rock-salt AgCl, biaxial ε∥ = +2.4%, (111) plane | MACE-MPA-0 (machine-learned potential) (remark: without LO-TO splitting) | top optical phonon 86 cm⁻¹ [experiment: unstrained AgCl (Fm-3m): highest zone-centre phonon 105 cm⁻¹ (290 K, far-infrared reflection)]
CoCu3 [Pmm2] | PET-OMat-S (machine-learned potential) (remark: without LO-TO splitting) | top optical phonon 260 cm⁻¹
double perovskite MoMgSr2O6 [I4/m] | DFT-PBEsol (remark: without LO-TO splitting) | top optical phonon 807 cm⁻¹
AgNaO2 [C2/m] | vdW-DF-C09 (remark: without LO-TO splitting) | top optical phonon 558 cm⁻¹
Cu4MgO5 [I-4m2] | PET-OMat-S (machine-learned potential) (remark: without LO-TO splitting) | top optical phonon 528 cm⁻¹
GaBiN2 [R-3m] | PET-MAD-S 1.6 (machine-learned potential) (remark: without LO-TO splitting) | top optical phonon 535 cm⁻¹
GeSnO4 [P21/c], +0.8% biaxial strain in the (001) plane | PET-MAD-S 1.6 (machine-learned potential) (remark: without LO-TO splitting) | top optical phonon 787 cm⁻¹
WTiSi4 [Amm2] | SevenNet-0 (machine-learned potential) (remark: without LO-TO splitting) | top optical phonon 355 cm⁻¹
TaVS5 [Pm] | PET-MAD-S 1.6 (machine-learned potential) (remark: without LO-TO splitting) | top optical phonon 410 cm⁻¹
S [P3121] | rSCAN (remark: doubtful: it relaxed to a cell whose proportions differ from the given one's by over 8%; without LO-TO splitting) | top optical phonon 490 cm⁻¹ [experiment: S (orthorhombic (rhombic), Fddd): highest zone-centre phonon 473 cm⁻¹ (polycrystal, 300 K, Raman-active Ag internal mode, Raman scattering)]
BaBF4I [F-43m] | PET-MAD-S 1.6 (machine-learned potential) (remark: without LO-TO splitting) | top optical phonon 1007 cm⁻¹
AlLuLa2O6 [R3] | MACE-MPA-0 (machine-learned potential) (remark: without LO-TO splitting) | top optical phonon 582 cm⁻¹
In3Ca2As3 [P4mm] | DFT-PBEsol (remark: without LO-TO splitting) | top optical phonon 213 cm⁻¹
BiLi2PF12 [P-1] | DFT-PBEsol (remark: without LO-TO splitting) | top optical phonon 822 cm⁻¹
NaTl-type AlLi | DFT-PBEsol (remark: without LO-TO splitting) | top optical phonon 368 cm⁻¹
ZrTiO4 [I-4m2], -3% uniaxial strain along [001] | DFT-PBE (remark: without LO-TO splitting) | top optical phonon 627 cm⁻¹ [experiment: unstrained ZrTiO4 (alloy, Pbcn): highest zone-centre phonon 799 cm⁻¹ (Raman spectroscopy)]
SiGe [P3m1] | DFT-PBE (remark: without LO-TO splitting) | top optical phonon 462 cm⁻¹ [experiment: Si0.5Ge0.5 (diamond-type random alloy, Fd-3m): highest zone-centre phonon 490 cm⁻¹ (film, 300 K, Raman scattering)]
MoAlN2 [P-3m1] | PET-OMat-S (machine-learned potential) (remark: without LO-TO splitting) | top optical phonon 723 cm⁻¹
InAl2N3 [I-4m2], on the lattice of GaAl2N3 | DFT-PBEsol (remark: without LO-TO splitting) | top optical phonon 802 cm⁻¹
LiAlTe2 [R3m] | DFT-PBEsol (remark: without LO-TO splitting) | top optical phonon 406 cm⁻¹
H2FeO2, sheet, -0.5% biaxial strain in its plane | DFT-PBEsol (remark: without LO-TO splitting) | top optical phonon 3658 cm⁻¹
Ti2LaKO6 [P4/mmm] | DFT-PBE (remark: without LO-TO splitting) | top optical phonon 707 cm⁻¹
Ge3Si [P3m1], -1.5% biaxial strain in the (0001) plane | GFN1-xTB (tight binding) (remark: without LO-TO splitting) | top optical phonon 342 cm⁻¹
AlInPAs [R3m] | GFN1-xTB (tight binding) (remark: without LO-TO splitting) | top optical phonon 386 cm⁻¹